Computed values

## Al2SiO5 [Cmcm]
PBEsol results
volume per atom: 9 A^3/atom
lab value: Al2SiO5 (P-1): volume 9.19 Å³/atom (diffraction)